Within PBE+D3(BJ), a two-dimensional crystal of ZrSnS4 (space group P2/m) (4 ML) (remark: doubtful: the gap is so narrow that the bands may be crossed or inverted) is found to have a calculated smallest direct gap of 0.854 eV.

Within PBE+D3(BJ), a two-dimensional crystal of WSeTe (space group P63mc) (3 ML) is found to have a calculated smallest direct gap of 0.383 eV.

A sheet of CdI2-type MgBr2 (space group P-3m1) (2 layers) was studied in r2SCAN+D3(BJ), where its calculated smallest direct gap equals 5.541 eV. In the lab, bulk MgBr2 (P-3m1) shows a band gap of 8.2 eV.

Within HSE06@PBE, a (110) film of GaSb (about 11 Å thick, with P for the outermost Sb) is found to have a calculated smallest direct gap of 0.648 eV.

Within HSE06@PBE, orthorhombic InS(001) surface (3.9 Å thick film) is found to have a calculated smallest direct gap of 2.220 eV. As measured, bulk InS (Pnnm) has a smallest direct gap of 2.45 eV (single crystal, 290 K, electroreflectance).

3C-SiC(110) surface (space group F-43m) (H-capped slab of thickness 13.9 Å) was studied in HSE06@PBE, where its calculated smallest direct gap equals 2.691 eV. Experimentally, bulk SiC (3C, F-43m) has a smallest direct gap of 6.0 eV (298 K).

Within LDA, a two-dimensional crystal of ordered Sn0.5Ge0.5Se2 (space group P2/m) (thickness 1 layer) (remark: doubtful: the gap is so narrow that the bands may be crossed or inverted) is found to have a calculated smallest direct gap of 0.300 eV.

AgTaS3(001) surface (space group Pnma) (18.4 Å thick film) was studied in HSE06@PBE, where its calculated smallest direct gap equals 1.421 eV.